Crystal & Symmetry & System & experiment & Functional & Remark & Result \\
\hline
MnCo$_4$Tl$_2$In & Pmmm, No. 47 & - & - & SevenNet-l3i5 (machine-learned potential) & doubtful: it relaxed to a cell whose proportions differ from the given one's by over 8% & G$_H$ 17.55 GPa; polycrystalline Young's modulus (Hill) 49.66 GPa; Hill-averaged Poisson ratio 0.414; isotropic aggregate V$_P$ 3.344 km/s; speed of sound (shear waves, polycrystal) 1.278 km/s; Debye temperature Θ$_D$ from the average sound velocity 172.3 K \\
In$_2$AlGaTe$_2$Se$_2$ & P1, No. 1 & - & - & rSCAN & - & calculated energy gap 0.8 eV \\
CoGeSTe & Cm, No. 8 & - & - & DFT (PBEsol) & - & min. optical phonon freq. at Γ (imag. as negative) -39.22 cm^-1 \\
InGa$_3$As$_4$ & Pm, No. 6 & - & - & TM & doubtful: it includes the strain energy of another functional's geometry & formation enthalpy -0.2 eV atom⁻¹ \\
V$_4$AuC$_2$P & P-6m2, No. 187 & same cell size and shape as Ta$_4$AuC$_2$P & - & PBEsol+DMFT & - & max. long-lived d moment (PM state) 0.388 μB; largest instantaneous d-shell magnetic moment 1.894 μB; quasi-particle mass in units of the bare band mass 1.326 \\
Mo$_3$V & Cmcm, No. 63 & - & - & HISS & - & calculated energy gap 0.0 eV \\
KLuIn$_2$Br$_6$ & R3, No. 146 & - & - & HSE06 hybrid DFT & - & atomic volume 39 Å^3/atom \\
CsAcSeTe & R3m & - & - & MS-B86bl & - & atomic volume 44 Å^3/atom \\
HfTiMoNi & P4mm & - & - & PET-OMat-S (machine-learned potential) & - & compression modulus 153 GPa \\
MgRuAgSi & F-43m & - & - & DFT (PBEsol) & doubtful: two programs disagree under PBEsol & EPC constant λ 0.593 \\
Sr$_2$Ag & Pnnm, No. 58 & under 2 GPa pressure & - & LDA (VWN) & - & calculated energy gap 0.0 eV \\
Pt$_5$Se$_6$Te$_4$ & P3m1, No. 156 & - & - & optB88-vdW & - & density of states within about 0.4 eV of the Fermi energy 0.338 states/eV per atom \\
RbNaPtH$_2$ & R3m, No. 160 & - & - & r2SCAN meta-GGA & - & density 4.081 g/cm³; average nearest-neighbor distance 2.109 Å; a 4.768 Å; unit cell dimension c 18.95 Å; average of the 7 shortest interatomic distances from the Na site 2.992 Å \\
geikielite (magnesium titanium trioxide) & R-3, No. 148 & biaxially strained by +3% in the (11-20) plane, cell otherwise fixed & unstrained MgTiO3 (geikielite (hexagonal), R-3): refractive index 2.19 (mean index) & DFT (PBEsol) & - & min. optical phonon freq. at Γ (imag. as negative) 197.4 cm^-1; average electronic part of the relative permittivity 4.730; n$_∞$ (orientational average) 2.175 \\
3R-silver indium oxide & - & -1% [11-20] uniaxial strain & - & WC & - & strain-induced change in total energy 0.572 meV/atom; longitudinal stress in uniaxial tension (+) or compression (−) -1.235 GPa \\
AlB$_3$N$_3$P & R3m, No. 160 & - & - & GFN1-xTB (tight binding) & - & compression modulus 207 GPa \\
AuSbSe$_2$ & R-3m, No. 166 & same cell size and shape as InSbSe$_2$ & - & HSE06 hybrid DFT & - & calculated energy gap 0.0 eV \\
In$_2$Ga$_4$PAs$_5$ & Pmm2, No. 25 & -2.4% [001] uniaxial strain & - & DFT-LDA & - & atomic volume 23 Å^3/atom \\
ScNb$_2$Si & P4/mmm, No. 123 & - & - & PET-OMat-S (machine-learned potential) & - & min. optical phonon freq. at Γ (imag. as negative) 112.0 cm^-1 \\
In$_2$CoNiSb$_2$ & R3m, No. 160 & - & - & r2SCAN meta-GGA & - & a 4.364 Å; unit cell dimension c 21.42 Å; density 8.331 g/cm³; average nearest-neighbor distance 2.658 Å; shortest Co–neighbor distance in the first coordination shell 2.643 Å; d$_{max}$ from Co to its first coordination shell 2.665 Å \\
dilithium peroxide & P4$_2$/mnm, No. 136 & - & - & AM05 & - & min. optical phonon freq. at Γ (imag. as negative) 99.04 cm^-1 \\
VO$_2$At & Cmcm, No. 63 & - & - & DFT (PBEsol) & - & magnetic moment per atom 0.2 Bohr magnetons per atom \\
Li$_2$H$_4$O$_2$BrI & Pmm2, No. 25 & +1% [001] uniaxial strain, lateral dimensions fixed & - & r2SCAN meta-GGA & - & calculated minimum vertical band gap 4.391 eV \\
BiLi$_{2}$RbBr$_{3}$Cl$_{3}$ & P1, triclinic & - & - & r2SCAN meta-GGA & - & maximum zone-centre vibrational frequency of the computational cell 277.8 cm^-1; alloy formation enthalpy from the R-3 parent compounds RbLi$_2$BiCl$_6$ and RbLi$_2$BiBr$_6$ -0.826 meV/atom \\
Mg$_3$IrGa$_3$Ge$_2$ & P-62m, No. 189 & - & - & DFT-LDA & - & formation enthalpy -0.3 eV atom⁻¹ \\
Li$_2$MgZnN$_2$ & R3m, No. 160 & - & - & r²SCAN+D3(BJ) & - & calculated energy gap 1.9 eV \\
Ba$_3$Sb$_2$O$_8$ & R-3m, No. 166 & +1.2% equibiaxial strain in (0001) & - & r2SCAN meta-GGA & - & atomic volume 18 Å^3/atom \\
Pb$_2$Ti$_3$O$_8$ & C2/m, No. 12 & +0.5% equibiaxial strain in (010) & - & DFT (PBEsol) & - & atomic volume 14 Å^3/atom \\
NbMnFeSn & F-43m, No. 216 & - & - & HISS & - & calculated minimum vertical band gap 2.403 eV; reciprocal of the direction-averaged inverse hole effective mass 0.495 m0; G$_H$ 158.3 GPa; polycrystalline Young's modulus (Hill) 387.6 GPa; single-crystal elastic constant C11 431.5 GPa; single-crystal elastic constant C12 135.8 GPa \\
Co$_3$Ge & Pm-3m, No. 221 & - & - & HLE17 & - & density of states within about 0.2 eV of the Fermi energy 1.253 states/eV per atom; avg. Fermi velocity v$_F$ 2.476 10⁵ m/s; spin polarization around the Fermi energy -67.75 %; largest local magnetic moment (spin contribution) 1.624 μB \\
Ta$_2$Se & P4/nmm, No. 129 & - & volume 18.67 Å³/atom (diffraction) & HSE06+D3(BJ) & - & atomic volume 17 Å^3/atom \\
delafossite AgAlO2 & R-3m & +1.5% biaxial strain in the (10-10) plane, other dimensions held & unstrained AgAlO2 (3-layer polytype, R-3m): band gap 3.2 eV (powder, diffuse reflectance) & evGW0@PBEsol & - & calculated energy gap 2.5 eV \\